DFT results

| Crystal | Symmetry | System | Theory | Remark | Result | expt. |
|---|---|---|---|---|---|---|
| Pb2SiS4 | P21/m, monoclinic | - | r²SCAN | doubtful: two programs disagree under PBEsol | hole conductivity effective mass (directional harmonic mean) 0.673 mₑ | - |
| Co2LiSi | Fm-3m | on the lattice of Co2FeSi | r²SCAN | - | c44 105.0 GPa; maximum site-projected spin moment 0.000 μB; Voigt-Reuss-Hill Poisson ratio ν_VRH 0.169; polycrystalline longitudinal elastic wave velocity vl 6.588 km s⁻¹; transverse acoustic velocity vT in polycrystalline form 4.160 km s⁻¹; elastic Debye temperature θD 613.1 K | - |
| Mg4ZnGa | P4/mmm | -1.5% uniaxial strain along [100] | r²SCAN | - | density 3.315 g/cm3; average nearest-neighbor distance 2.842 Å; distance from zinc to the closest atom in its first coordination shell 2.818 Å; maximum first-shell bond length around zinc 2.818 Å; mean transverse strain ε_trans 0.596 % | - |
| In4Pt3Pd | Im-3m, cubic | +1.5% uniaxial strain along [110], other dimensions held | SCAN+rVV10 | - | density of states within about 0.2 eV of the Fermi energy 0.326 states/eV per atom | - |
| FeGe4S2Te3 | Cm, monoclinic | - | SevenNet-l3i5 (machine-learned potential) | - | cell volume per atom 22.4 Å³ per atom | - |
| BiMnO3 | Pm-3m, cubic | - | AM05 | - | net magnetic moment μ 0.74 μB per atom | BiMnO3 (monoclinic distorted perovskite, C2/c): saturation moment per atom 0.72 μB (ceramic, 5 K, magnetometry) |
| GeBi2Se4 | R-3m, rhombohedral | +1.6% biaxial strain in the (0001) plane | GGA-PBEsol | - | strain perpendicular to the (0001) plane -2.168 % | - |
| Sn7STe6 | C2/m | on the lattice of Pb7STe6 | HSE | - | calculated minimum direct energy gap 0.463 eV | - |
| C12H12N2Se2 | P-1, triclinic | at 3 GPa | r2SCAN+rVV10 | - | conduction-band effective mass 1.47 mₑ | - |
| NbSe2 | C2/m, monoclinic | - | r2SCAN+D3(BJ) | doubtful: the cell's symmetry or starting geometry may have kept it from a lower structure | avg. NN distance at the Se site (3 neighbors) 2.598 Å | - |
| Al2AgNi | Fm-3m, cubic | - | HSE | - | c44 74.37 GPa; Voigt-Reuss-Hill Poisson ratio ν_VRH 0.354 | - |
| Ti2Co3Nb | P4/mmm, tetragonal | - | MACE-MPA-0 (machine-learned potential) | - | bulk modulus K 176 GPa | - |
| MgB4 | Pnma, orthorhombic | +2.4% biaxial strain in the (100) plane, other dimensions held | SCAN+rVV10 | - | calculated Eg 0.42 eV | - |
| C4H16Cl4FeN2 | P21/c, monoclinic | - | rVV10 | - | maximum site-projected spin moment 3.364 μB | - |
| WSrBa2O6 | C2/m, monoclinic | - | revM06 | - | calculated Eg 6.29 eV | - |
| wurtzite InAs | P63mc | +1.6% biaxial strain in the (10-10) plane, other dimensions held | r²SCAN | - | average nearest-neighbor distance 2.664 Å; distance from arsenic to the closest atom in its first coordination shell 2.664 Å; maximum first-shell bond length around arsenic 2.687 Å | - |